Simulation summary

crystal & symmetry & system & method & remark & result & measured \\
\hline
orthorhombic AlScGe & Cmcm, #63 & b > c > a & r²SCAN & - & lattice constant a 3.918 Å; lattice constant b 9.933 Å; lattice constant c 5.513 Å & a = 3.934, b = 9.928, c = 5.519 Å (cell quoted from ICSD entry 608009, on the paper's own axes) \\
wurtzite AlN co-doped with Sr (12.5% of cation sites) and Sn (12.5% of cation sites) & - & fully relaxed, single Al$_{36}$Sr$_{6}$Sn$_{6}$N$_{48}$ SQS & DFT-LDA & not checked against measurements & lattice constant a 3.237 Å; lattice constant c 5.172 Å & - \\
perovskite phase of CaZrO$_{3}$ & - & (001) film at +3% biaxial strain, space group Cc, pseudocubic axes a ≤ b & GGA-PBEsol & not checked against measurements & lattice constant a 4.111 Å; lattice constant b 4.111 Å; lattice constant c 3.962 Å; volume per formula unit 66.90 Å³; mean bond angle at the anions that join octahedra 147.0 degrees; largest deviation of a cell angle from 90° 1.6 degrees & - \\
zinc-blende GaN co-doped with 4.17% Be on the cation sublattice and 4.17% O on the anion sublattice & - & fully relaxed, single Ga$_{46}$Be$_{2}$N$_{46}$O$_{2}$ SQS & GGA-PBEsol & not checked against measurements & lattice constant a 4.479 Å & - \\
Au3In & Pmmn & with the a axis shorter than b & r²SCAN & - & lattice constant a 4.7311 Å; lattice constant b 5.9884 Å; lattice constant c 5.192 Å & a = 4.746, b = 5.864, c = 5.168 Å (diffraction, on the paper's own axes) \\
polar orthorhombic Hf$_{0.5}$Zr$_{0.5}$O$_{2}$ (space group 29) with cation-site Sc at 6.25% and compensating O vacancies on 1.56% of the O sublattice & - & (111) epitaxial film, +1% biaxial strain, alloy modeled by one Hf$_{15}$Zr$_{15}$Sc$_{2}$O$_{63}$ SQS & r²SCAN & not checked against measurements & lattice constant a 5.276 Å; lattice constant b 5.067 Å; lattice constant c 5.111 Å & - \\
ZrO$_{2}$ (polar orthorhombic, No. 29) doped with V on 12.5% of cation sites and N on 6.25% of anion sites & - & fully relaxed, single Zr$_{28}$V$_{4}$O$_{60}$N$_{4}$ SQS & r2SCAN+rVV10 & not checked against measurements; the polar phase is strongly distorted; a more distorted form of the stress-free polar phase is lower & lattice constant a 5.316 Å; lattice constant b 5.033 Å; lattice constant c 5.073 Å & - \\
polar orthorhombic ZrO$_{2}$ (space group 29) with cation-site Sc at 6.25% and compensating O vacancies on 1.56% of the O sublattice & - & fully relaxed, single Zr$_{30}$Sc$_{2}$O$_{63}$ SQS & r2SCAN+rVV10 & not checked against measurements & lattice constant a 5.260 Å; lattice constant b 5.060 Å; lattice constant c 5.094 Å & - \\